- AlGa2Si3P3 [Cm]: PET-OMat-S (machine-learned potential) average volume per atom 21 Å3/atom
- rocksalt lead polonide: DFT-r2SCAN average volume per atom 37 Å3/atom; vs observed: volume = 35.77 Å³/atom (diffraction)
- Mn2AlO6 [P-31m]: DFT-r2SCAN average volume per atom 9 Å3/atom
- BaEu3Ti4O10 [I4/mmm]: MACE-MPA-0 (machine-learned potential) average volume per atom 14 Å3/atom